La9AlSn2 [P4/mmm], neutral point defect Al_Sn, cell size N_atoms = 24 by HSE12s -> density of states within about 0.4 eV of the Fermi energy 0.995 states/eV per atom
PdAuSn4 [P4/mmm], point defect Cd_Sn, Cd doping level: 25% by DFT-r2SCAN -> density of states within about 0.4 eV of the Fermi energy 0.344 states/eV per atom
B2 TiRu [Pm-3m], point defect Mn_Ti, Mn doping level: 25% by HSE03 -> density of states within about 0.4 eV of the Fermi energy 0.346 states/eV per atom, degree of spin polarisation around EF 47.15 %, total magnetic moment per cell 3.585 μB, largest single-site spin moment (m_max) 4.007 μB
V2NbTa2C5 [R-3m], point defect Ge_C (next to 3 Nb and 3 V), substituted fraction x = 1/20 by r2SCAN+D3(BJ)+SOC (remark: doubtful: the cells may differ in a second way, such as a distortion that only some of them made, so their differences needn't come from the stated change) -> density of states within about 0.4 eV of the Fermi energy 0.346 states/eV per atom
Mn2Ge [P63/mmc], point defect As_Ge, As doping level: 25% by optB86b-vdW -> density of states within about 0.4 eV of the Fermi energy 1.001 states/eV per atom, degree of spin polarisation around EF -11.42 %, total magnetic moment per cell 14.26 μB, largest single-site spin moment (m_max) 1.907 μB
TaIrSi [Pnma], point defect Ag_Ir, Ag doping level: 12.5% by r2SCAN+rVV10+SOC -> density of states within about 0.4 eV of the Fermi energy 0.345 states/eV per atom
BiMn7O12 [Cm], neutral point defect V_Mn (site 3 of 5), cell size N_atoms = 40 by DFT (LDA) -> density of states within about 0.4 eV of the Fermi energy 0.213 states/eV per atom, degree of spin polarisation around EF 89.20 %, total magnetic moment per cell 48.99 μB, largest single-site spin moment (m_max) 4.064 μB
delta′-dititanium nitride, point defect In_Ti, substituted fraction x = 1/20 by HSE12s -> density of states within about 0.4 eV of the Fermi energy 0.371 states/eV per atom
hcp indium by r2SCAN+SOC -> density of states within about 0.4 eV of the Fermi energy 0.457 states/eV per atom
infinite-layer CaCuO2, point defect Zn_Cu, substituted fraction x = 1/8 by DFT-PBEsol -> density of states within about 0.4 eV of the Fermi energy 0.162 states/eV per atom
Hf4Ir3Zn [I4/mmm], neutral point defect Ir_Zn, cell size N_atoms = 32 by DFT-PBEsol -> density of states within about 0.4 eV of the Fermi energy 0.640 states/eV per atom
Ca3AuIn3Ge2 [P31m], neutral point defect V_Ge, cell size N_atoms = 27 by MS1 -> density of states within about 0.4 eV of the Fermi energy 0.256 states/eV per atom
La2Zn7Ga [P-4m2], neutral point defect V_La, cell size N_atoms = 30 by DFT-HSE06 -> density of states within about 0.4 eV of the Fermi energy 0.431 states/eV per atom
Zr2MoFe3 [R-3m] by DFT-PBEsol (remark: doubtful: it relaxed to a cell whose proportions differ from the given one's by over 8%) -> density of states within about 0.4 eV of the Fermi energy 1.009 states/eV per atom, largest single-site spin moment (m_max) 1.133 μB
TaW2Mo4 [I4mm] by DFT-HSE06 -> density of states within about 0.4 eV of the Fermi energy 0.333 states/eV per atom
NbPt2 [Immm], point defect Pb_Nb, substituted fraction x = 1/9 by vdW-DF3-opt1 -> density of states within about 0.4 eV of the Fermi energy 0.618 states/eV per atom
ZrNb2Si2C5 [P3m1], point defect P_C (next to 3 Nb and 1 Si), substituted fraction x = 1/20 by DFT-PBEsol -> density of states within about 0.4 eV of the Fermi energy 0.282 states/eV per atom
Fe7Co [R-3m], neutral point defect V_Fe (site 3 of 4), cell size N_atoms = 32 by r2SCAN+rVV10 -> density of states within about 0.4 eV of the Fermi energy 0.607 states/eV per atom, degree of spin polarisation around EF -54.91 %, total magnetic moment per cell 79.1 μB, largest single-site spin moment (m_max) 2.987 μB
InSnBi [F-43m], point defect Mg_In, substituted fraction x = 1/8 by DFT-PBEsol -> density of states within about 0.4 eV of the Fermi energy 0.456 states/eV per atom
TiV5 [C2/m], Zr substituting for Ti, 1 in 4 by r2SCAN+D3(BJ)-ATM -> density of states within about 0.4 eV of the Fermi energy 1.486 states/eV per atom
Ti3Nb2 [I4/mmm], neutral point defect H_i, cell size N_atoms = 25 by SG4 -> density of states within about 0.4 eV of the Fermi energy 1.442 states/eV per atom
1T-niobium disulfide [P-3m1], point defect Zn_Nb, substituted fraction x = 1/9 by r2SCAN-L -> density of states within about 0.4 eV of the Fermi energy 0.449 states/eV per atom
C49 titanium disilicide [Cmcm], neutral point defect V_Ti, cell size N_atoms = 30 by DFT-PBEsol -> density of states within about 0.4 eV of the Fermi energy 0.287 states/eV per atom
CuCr2O4 (copper chromite) [Fd-3m] by TM -> density of states within about 0.4 eV of the Fermi energy 0.508 states/eV per atom, degree of spin polarisation around EF 99.02 %, largest single-site spin moment (m_max) 2.637 μB; vs experiment: CuCr2O4 (Fddd): ordered moment = 2.61 μB (for Cr, 2 K, neutron powder diffraction)
TiMo3S2Se6 [P3m1], neutral point defect V_S (site 2 of 2), cell size N_atoms = 48 by DFT-HSE06 -> density of states within about 0.4 eV of the Fermi energy 0.081 states/eV per atom
SrCo6S8 [R-3] by r2SCAN-L (remark: doubtful: the average over energy may be far from the value at the Fermi level itself, and can even change the other way) -> density of states within about 0.4 eV of the Fermi energy 0.592 states/eV per atom
NiAl3 [Pnma], Ga substituting for Ni, 1 in 8 by DFT-HSE06 -> density of states within about 0.4 eV of the Fermi energy 0.213 states/eV per atom
LuPtAs [P63/mmc], point defect Si_As, Si doping level: 25% by LAK -> density of states within about 0.4 eV of the Fermi energy 0.330 states/eV per atom
Ag2CuSnSe4 [I-4] by DFT-PBEsol -> density of states within about 0.4 eV of the Fermi energy 0.503 states/eV per atom
TiNbZn2 [P4/mmm] by TM -> density of states within about 0.4 eV of the Fermi energy 0.708 states/eV per atom
Y2Pt3NiGe4 [C222], point defect Ga_Ge (site 2 of 3), substituted fraction x = 1/12 by DFT-HSE06 -> density of states within about 0.4 eV of the Fermi energy 0.377 states/eV per atom
TaNb4TiC3 [Cm], neutral Ta vacancy, 36-atom cell by DFT-r2SCAN -> density of states within about 0.4 eV of the Fermi energy 0.487 states/eV per atom